* Al₂MgCaLi₂N₄ (Pc, #7): r2SCAN ΔH_f -1.1 eV/atom
* Ta5Au4C3 (P-3m1), (0001) surface: r2SCAN r2SCAN E_ads(H₂O, molecular) -0.29 eV
* ThTeS (Pnma), (101) surface: r2SCAN ionization potential (IP) 5.2 eV
* Rb3MnRh2Sn4O14 (P-1): r2SCAN (remark: the magnetic order is undecided) largest local moment 3.33 Bohr magnetons
* Ca15Ti15Tc2O48 (P1): r2SCAN cell volume per atom 11 Å3/atom
* Ta2NbOs2 (I4/mmm): r2SCAN ΔH_f -0.3 eV/atom
* Al₂₈SiC₂₀ (R-3, #148): SCAN mass density 2.96 g/cm^3
* AuWTa₂(0 0 1) surface (P4/nmm, #129): r2SCAN (remark: on (001), next to Au) energy barrier for dissociating gaseous H₂O on the surface (r²SCAN) 0.96 eV, H₂O dissociation barrier relative to the adsorbed molecule at the r2SCAN level 1.21 eV, energy of the H₂O dissociation transition state with the r2SCAN functional 0.96 eV, E_ads(dissociated H₂O, adjacent fragments, r2SCAN) 0.24 eV
* MoO3 (Pmc21): HSE06 theoretical lowest direct bandgap 3.09 eV [expt.: MoO3 (orthorhombic alpha-MoO3, Pnma): smallest direct gap = 3.2 eV (nanostructure, diffuse reflectance spectroscopy)]
* VS (vanadium monosulfide) (Pmmn, #59): r2SCAN theoretical band-gap energy 0.7 eV
* AlMg₈Si₇As₁₆(1 1 2) surface (P-4, #81), slab: large: the study of adsorption in BEEF-vdW (on RPBE's structures) BEEF-vdW error estimate for E_ads(Cl) 0.37 eV
* B-Ta2O5 (C2/c): HSE06 cell volume per atom 12 Å3/atom [expt.: Ta2O5 (Pmmm): volume = 12.73 Å³/atom (diffraction)]
* Sn₄TiO₁₀ (P-1, #2): HSE06 theoretical lowest direct bandgap 3.70 eV, theoretical band gap in the presence of spin-orbit coupling 3.71 eV
* Pb3Ta2S4 (P-3m1): vdW-DF3-opt2 cell volume per atom 22 Å3/atom
* Nb2MnFeRuSi (P21/m): r2SCAN cell volume per atom 14 Å3/atom
* Al₂Re₁₀W₃V₅ (I4/mmm, #139): r2SCAN B_0 306 GPa
* Th₈EuPb₇Cl₄₈ (P-3, #147): r2SCAN+rVV10 (remark: the magnetic order is undecided) magnetic moment per atom 0.1 μB/atom
* Tl3In3SiS8 (Cc), carriers: holes: HSE06 smallest principal hole effective mass (HSE06) 0.64 mₑ, largest principal hole effective mass (HSE06) 1.84 mₑ, assured hole density-of-states effective mass (HSE06) 0.88 mₑ, hole Fermi surface complexity factor (HSE06) 1.3, assured valence-band Fermi surface complexity factor N_v*K* from HSE06 1.1, minimum same-k energy spacing between the topmost valence band and the next near the valence band maximum in HSE06 0.07 eV
* IrZr₈Ni₃N₈Se₈ (R-3m, #166): r2SCAN cell volume per atom 16 Å3/atom
* Hf₄P₃N₂ (P6₃/mmc, #194): r2SCAN ΔH_f -1.6 eV/atom
* NiCu₈Ca₇O₁₆ (Fmm2, #42): r2SCAN+U largest local moment 1.69 Bohr magnetons, magnetic polarization J 0.00 T, energetic preference for ferromagnetism over the lowest-lying alternative ordering -2 meV per magnetic atom
* NiCr₂O₇ (nickel dichromate) (P2₁, #4): r2SCAN+U+rVV10 ΔH_f -1.5 eV/atom
* Zn₂PtNi₅ (P-4m2, #115): r2SCAN largest local moment 0.80 Bohr magnetons, magnetic polarization J 0.39 T, magnitude of the spin polarization at the Fermi level 61 %, energetic preference for ferromagnetism over the lowest-lying alternative ordering 36 meV per magnetic atom
* Al₆CoNb₁₄C₇ (P6₃/m, #176): r2SCAN (remark: the magnetic order is undecided) largest local moment 1.99 Bohr magnetons, magnetic polarization J 0.00 T, magnitude of the spin polarization at the Fermi level 0.00 %, energetic preference for ferromagnetism over the lowest-lying alternative ordering 0.0 meV per magnetic atom
* CuNbSi (P4/nmm, #129), elements: metals: r2SCAN minimum site-exchange energy of two unlike atoms 2.14 eV
* MoW₃Ta₃LaS₁₄ (P-6, #174): r2SCAN+rVV10 ΔH_f -1.2 eV/atom
* Cd₂Hg₂TeSe₃ (C2, #5): r2SCAN+rVV10 mass density 6.83 g/cm^3, energy relative to competing phases 35 meV/atom, cohesive energy 2.28 eV/atom
* Nb₈Na₂₃O₃₂ (P1, #1): r2SCAN cell volume per atom 12 Å3/atom
* In2Bi (P63/mmc), (11-20) surface: RPBE (remark: relaxed again to a volume 10% larger than its try's) RPBE ΔE_ads(*O) 0.77 eV, *CO adsorption energy ΔE from RPBE -0.01 eV, RPBE adsorption energy of O relative to that of CO 0.78 eV
* BiMg3I3 (I4132): r2SCAN+rVV10 cell volume per atom 38 Å3/atom
* chalcopyrite zinc germanium nitride, Te_N: a hydrogen-like model (on r2SCAN's band mass) (remark: a hydrogen-like estimate) E_C − E_D 0.03 eV, distance of the deepest charge transition level from the closer band edge 0.03 eV
* WNbCsO₅F₂ (P1, #1): r2SCAN+rVV10 B_0 41 GPa